Calculations on Bi2Ge2O7 (space group C2/m) (at a pressure of 12 GPa) with GGA-PBEsol yield a volume per atom of 12.0 Å³/atom.
With Stillinger-Weber (force field), we obtain for ordered Cd0.2Hg0.4Zn0.4Se (space group I-4m2) a volume per atom of 25.8 Å³/atom.
With PET-MAD-S 1.6 (machine-learned potential), we obtain for TiMoGeC3 (space group P3m1) (+0.8% biaxial strain in the (0001) plane) a volume per atom of 12.8 Å³/atom.
With GGA-PBEsol, we obtain for O6PbSc2Sn (space group R3) ((0001) in-plane biaxial strain of +3%) a volume per atom of 13.3 Å³/atom.
Calculations on SnGe6C (space group P3m1) (+1.5% uniaxial strain along [0001]) with DFT-LDA yield a volume per atom of 21.0 Å³/atom.
Calculations on Ag2CuGeTe4 (space group I-42m) with BEEF-vdW yield a volume per atom of 31.1 Å³/atom.
Calculations on Zr3N4 (space group R-3m) (-1.6% biaxial strain in the (0001) plane) with PET-OMAD-S (machine-learned potential) yield a volume per atom of 11.8 Å³/atom. In the lab, unstrained Zr3N4 (I-43d) shows a volume of 10.94 Å³/atom (diffraction).
Calculations on ordered MgAs0.5P1.5 (space group C2) with TPSS yield a volume per atom of 22.2 Å³/atom.